Computed values

Q: What does rev-vdW-DF2 give for arsenic(III) iodide (R3̄) (at 2 gigapascals)?
A: The hole conductivity effective mass (directional harmonic mean) is 0.710 m_0.

Q: What does r2SCAN give for Ga3AlN4 (Pm)?
A: The average Ga-site bond length (4 nearest neighbors) is 1.946 Å.

Q: What does PBEsol give for an ultrathin sheet of mercury(II) iodide?
A: The VBM depth below vacuum is 6.15 eV.

Q: What does PBEsol give for an ultrathin sheet of ZrHf₂S₆?
A: The electron affinity (EA) is 5.28 eV.

Q: What does PBE give for Y₃ScRh₄ (Im3̄m)?
A: The formation energy is -0.85 eV/atom.

Q: What does PBE give for BaCeNCl₃ (Ima2) ((001) plane strained biaxially by +1.2%)?
A: The longest N bond length in the first coordination shell is 2.122 Å and the strain perpendicular to the (001) plane is -0.878 %.

As measured, unstrained Ge (4-layer polytype, P63/mmc) has a highest zone-centre phonon of 299 cm⁻¹ (powder, Raman).
Task: estimate the Tersoff (force field) result for 2H-germanium (ε = +2.4% along [112̄0], all other strain components zero) (remark: without LO-TO splitting).
Answer: maximum zone-center phonon frequency (no LO-TO splitting) 323 cm⁻¹

Task: estimate the PET-OMat-S+D3(BJ) (machine-learned potential) result for Al₂PCl₂Br (P2/m).
Answer: G_Hill 8.48 GPa, Hill Young's modulus EH 21.25 GPa, Poisson's ratio νH in the Hill approximation 0.254, longitudinal wave speed cL in a polycrystal 3.211 km/s, S-wave velocity of the polycrystalline material 1.844 km/s and θD from elastic constants 205.4 K

Task: estimate the rVV10 result for thorium monosulfide (Fm3̄m).
Answer: elastic stiffness c44 7.62 GPa and Poisson's ratio νH in the Hill approximation 0.367

Task: estimate the LDA result for RuFeS₄ (P2/m) ((010) plane strained biaxially by +0.5%).
Answer: calculated energy band gap 0.70 eV

Task: estimate the PBEsol result for KLiMoCl6 (F-43m) (remark: doubtful).
Answer: maximum atom-resolved spin moment 1.610 μB

Task: estimate the PBEsol result for aluminum diboride (P6/mmm).
Answer: volume 8.5 Å^3/atom

Q: What does PBEsol give for Mn₃AuZn₂ (Cmmm)?
A: The length of lattice vector a is 3.844 Å, the b-axis length is 11.59 Å, the unit cell dimension c is 3.729 Å, the calculated density is 9.852 g/cm3 and the average distance from each atom to its closest neighbor is 2.652 Å.

Q: What does PBE give for Ta2NbCN2 (Pm) (-1.5% biaxial strain in the (100) plane)?
A: The length of lattice vector a is 5.248 Å, the b-axis length is 2.891 Å, the unit cell dimension c is 5.220 Å, the calculated density is 11.84 g/cm3, the average distance from each atom to its closest neighbor is 2.086 Å and the shortest N–neighbor distance in the first coordination shell is 2.029 Å.

Q: What does PBEsol give for RuNi₃Si₂ (P3̄m1) (remark: doubtful: the average over energy may be far from the value at the Fermi level itself, and can even change the other way)?
A: The density of states within about 0.2 eV of the Fermi energy is 0.589 states/eV per atom.

Task: estimate the LDA result for Hf2CS2 (I4/mmm).
Answer: density of states within about 0.2 eV of the Fermi energy 0.137 states/eV per atom

When Ca2Mn3O8 (C2/m) is measured, the ordered moment is 2.5 μB (for Mn, 4 K, neutron powder diffraction).
Task: estimate the PBE+U result for Ca₂Mn₃O₈ (C2/m).
Answer: maximum atom-resolved spin moment 3.140 μB

Task: estimate the MACE-MPA-0+D3(BJ) (machine-learned potential) result for B₂NAs (P4̄m2) ((110) plane strained biaxially by +1%) (remark: doubtful: it relaxed to a cell whose proportions differ from the given one's by over 8%).
Answer: minimum optical phonon frequency ω_min at the Γ point (imaginary modes negative) 307.2 cm⁻¹

Task: estimate the PET-OMat-S+D3(BJ) (machine-learned potential) result for Cu₂GaAlS₄ (I4̄).
Answer: volume 18.2 Å^3/atom

Task: estimate the PBE result for SrZnSi3 (I4mm).
Answer: calculated density 4.012 g/cm3, average distance from each atom to its closest neighbor 2.668 Å, length of lattice vector a 4.495 Å, unit cell dimension c 9.720 Å and average Zn-site bond length (5 nearest neighbors) 2.552 Å

Q: What does LDA (VWN) give for ZrMoTe₄ (P6̄m2)?
A: The density of states within about 0.2 eV of the Fermi energy is 0.345 states/eV per atom.

Task: estimate the optB88-vdW result for Ba₂TiMoO₆ (Fm3̄m) (lattice parameters set to Pb₂TiMoO₆ values).
Answer: calculated energy band gap 0.00 eV

Task: estimate the SevenNet-0 (machine-learned potential) result for HfTi₂N₃ (I4/mmm) ((100) plane strained biaxially by +2.4%).
Answer: energy relative to the unstrained structure 15.65 meV atom⁻¹ and mean in-plane stress σ∥ (positive = tensile) 10.18 GPa

Q: What does PET-OMat-S (machine-learned potential) give for PrFeS₃ (Pm3̄m)?
A: The formation energy is -0.94 eV/atom.